Computed values

| Crystal | Symmetry | System | Functional | Remark | Result | experiment |
|---|---|---|---|---|---|---|
| Na$_3$BeAlSi$_2$O$_8$ | #18 | mobile holes (h⁺) | r2SCAN+SOC | - | Seebeck coefficient at 300 K and a carrier concentration of 1e+18 cm⁻³ 806 μV K⁻¹; Seebeck coefficient at 300 K and a carrier concentration of 1e+19 cm⁻³ 607 μV K⁻¹; Seebeck coefficient at 300 K and a carrier concentration of 1e+20 cm⁻³ 408 μV K⁻¹; Seebeck coefficient at 300 K and a carrier concentration of 1e+21 cm⁻³ 205 μV K⁻¹ | - |
| Fr3Rb2IO6 | C2/m | - | r2SCAN meta-GGA | has imaginary modes | softest phonon mode frequency (negative if unstable) -12 cm-1; high-frequency edge of the phonon DOS 631 cm-1 | - |
| SrMg$_3$(CO$_3$)$_4$ | #155 | - | r2SCAN meta-GGA | - | wavenumber of the highest-lying longitudinal polar phonon 1627 cm-1 | - |
| kesterite Ag$_2$ZnSiSe$_4$ | - | - | r2SCAN meta-GGA | - | Fröhlich coupling constant α for electrons 0.359; conduction-band polaron binding energy 9.2 meV; polaronic electron mass 0.15 m₀; mean longitudinal optical phonon energy 25 meV | - |
| orthorhombic erbium cobaltate | - | - | r2SCAN+U | without LO-TO splitting | highest Γ-point phonon frequency 685 cm-1 | - |
| SrCuScSe$_3$ | #11 | - | r2SCAN+SOC | The undoped crystal's own electrons and holes change the coefficient by 10 μV/K or more up to 10¹⁸ per cm³ at 600 K and up to 10¹⁹ at 900 K, and the second set's often at heavier doping and lower temperature too. Those values, of which some even have their sign reversed, hang on the gap, and on giving electrons and holes the same relaxation time. r2SCAN usually makes a gap too narrow. HSE06 gives these bands a gap of 1.27 eV | relaxation-time-normalized conductivity at 300 K (undoped, third-highest principal value) 2e-06 ×10¹⁸ per Ω m s; relaxation-time-normalized conductivity at 600 K (undoped, third-highest principal value) 0.0014 ×10¹⁸ per Ω m s; relaxation-time-normalized conductivity at 900 K (undoped, third-highest principal value) 0.015 ×10¹⁸ per Ω m s | - |
| Ba$_2$CaCuFe$_2$F$_{14}$ | #15 | - | HSE06 hybrid DFT | - | ion-clamped dielectric constant 2.40; refractive index (RI) 1.55; optical birefringence 0.007; sub-bandgap reflectance 0.046; electronic contribution to the polarizability 20.8 Å³ per formula unit | - |
| Sr2ScRuO6 | Fm-3m | - | r2SCAN meta-GGA | - | shortest Ru–O bond length 1.93 angstrom; shortest Sc–O bond length 2.06 angstrom; shortest Sr–O bond length 2.82 angstrom | - |
| SrAu$_2$SnSe$_4$ | #23 | - | r2SCAN and r2SCAN+rVV10 | - | wavenumber of the highest-lying longitudinal polar phonon 242 cm-1 | - |
| Ba3SrSb2O9 | P-1 | - | r2SCAN meta-GGA | - | position of the strongest infrared absorption band 501 cm-1; maximum IR mode intensity 819 km/mol; sum of infrared (IR) band intensities 9225 km/mol; wavenumber of the highest-lying longitudinal polar phonon 742 cm-1 | - |
| Ag$_2$As$_3$ | #12 | conduction electrons | r2SCAN+SOC | The undoped crystal's own electrons and holes change the coefficient by 10 μV/K or more up to 10¹⁹ per cm³ at 600 K and up to 10¹⁹ at 900 K, and the second set's often at heavier doping and lower temperature too. Those values hang on the gap, and on giving electrons and holes the same relaxation time. r2SCAN usually makes a gap too narrow. HSE06 gives these bands a gap of 0.75 eV | Seebeck coefficient at 600 K and a carrier concentration of 1e+18 cm⁻³ -266 μV K⁻¹; Seebeck coefficient at 600 K and a carrier concentration of 1e+19 cm⁻³ -337 μV K⁻¹; Seebeck coefficient at 600 K and a carrier concentration of 1e+20 cm⁻³ -171 μV K⁻¹; Seebeck coefficient at 600 K and a carrier concentration of 1e+21 cm⁻³ -48 μV K⁻¹ | - |
| KYSiS$_4$ | #4 | - | r2SCAN meta-GGA | - | calculated E$_g$ of the non-polar reference phase 2.90 eV | - |
| K$_4$SnTe$_2$Se$_2$ | #62 | - | r2SCAN+rVV10 | - | 1D u$_{rms}$(K) at 298 K 0.183 angstrom; 1D u$_{rms}$(Sn) at 298 K 0.136 angstrom; 1D u$_{rms}$(Te) at 298 K 0.166 angstrom; 1D u$_{rms}$(Se) at 298 K 0.152 angstrom | - |
| VRh | P4/mmm | - | r2SCAN meta-GGA | has imaginary modes; without LO-TO splitting | highest Γ-point phonon frequency 255 cm-1 | - |
| CaGe$_3$ | #139 | - | r2SCAN meta-GGA | - | plasma energy ħω_p 4.8 eV; square root of the mean-square Fermi velocity 0.72 ×10⁶ m/s; DOS at E$_F$ summed over both spin channels 0.35 per eV per atom; total e–ph coupling constant 0.98; transport electron-phonon coupling constant 1.03; phonon energy at which the cumulative transport electron-phonon coupling reaches half its total 10 meV | electron–phonon coupling constant 0.72 (by McMillan's formula, McMillan formula) |
| PdP$_3$O$_9$ | #2 | - | r2SCAN meta-GGA | - | centroid of the Pd-projected phonon DOS 217 cm-1; centroid of the P-projected phonon DOS 626 cm-1; centroid of the O-projected phonon DOS 533 cm-1 | - |